Computed values

Formula & Space group & experimental value & Theory & Result \\
\hline
intermetallic MgZr2Au6 & C2/m & - & r2SCAN meta-GGA & mean Bader charge (Mg) 1.64 e; mean Bader charge (Zr) 1.83 e; mean Bader charge (Au) -0.88 e \\
SrFeF5 & Immm & - & HSE06 hybrid DFT & calculated band gap 5.0 eV \\
K3AgF6 & P21/c & - & r2SCAN shifted to the HSE06 gap & refractive index at long wavelengths 1.56; electronic permittivity 2.42; refractive index at 589 nm 1.59; birefringence at long wavelengths 0.008; birefringence at 589 nm 0.011; Abbe number 18 \\
Sr2YReO6 (strontium yttrium rhenium oxide) & P21/c & - & r2SCAN shifted to the HSE06 gap & refractive index at long wavelengths 2.39; electronic permittivity 5.71; refractive index at 589 nm 1.89; birefringence at long wavelengths 0.321; birefringence at 589 nm 1.505; onset of direct absorption at 1 per μm 1.53 eV \\
YZrRu2 & Fm-3m & - & r2SCAN meta-GGA & unscreened plasma energy of free electrons 6.01 eV; lowest plasmon 11.70 eV; sunlight absorbed by an opaque piece 44 %; daylight through a 10 nm film 30 %; mean interband ε2 from 800 to 2500 nm 16 \\
TaNi2Cu & I4/mmm & - & r2SCAN meta-GGA & field gradient Vzz (Ta) 9.25 ×10²¹ V/m²; field gradient's asymmetry (Ta) 0.00; quadrupole coupling size (Ta) 709 MHz; highest NQR line (Ta) 152 MHz; field gradient Vzz (Ni) -4.18 ×10²¹ V/m²; field gradient's asymmetry (Ni) 0.00 \\
La2AgIrO6 & R-3 & - & r2SCAN meta-GGA & net magnetic moment 0.0 μB per atom \\
NaV3O6 (sodium vanadium oxide) & P-1 & - & r2SCAN with spin–orbit coupling & magnetic anisotropy constant 0.023 MJ/m³; magnetic anisotropy energy 0.0053 meV per magnetic atom; spin magnetisation 0.42 T \\
SrPd2F6 (strontium palladium fluoride) & C2/m & - & r2SCAN+rVV10 shifted to the HSE06 gap & refractive index at 589 nm (at 14° from c) 1.65; refractive index at 589 nm (at 18° from a) 1.77; refractive index at 589 nm (along b) 2.36 \\
Mo3Al2C (molybdenum aluminum carbide) & P4132 & - & r2SCAN meta-GGA & mean Bader basin volume (Mo) 16.2 Å³; mean Bader basin volume (Al) 11.2 Å³; mean Bader basin volume (C) 9.6 Å³ \\
C7H3Li2NO4 & C2/c & - & r2SCAN+rVV10 & electrons per atom (filled shells, H 1s) 0.7; band centre from the valence band top (filled shells, H 1s) -5.70 eV \\
Ba & Fddd & Ba (Im-3m): volume = 62.50 Å³/atom (5 K, diffraction) & r2SCAN meta-GGA & volume 66 Å³ per atom \\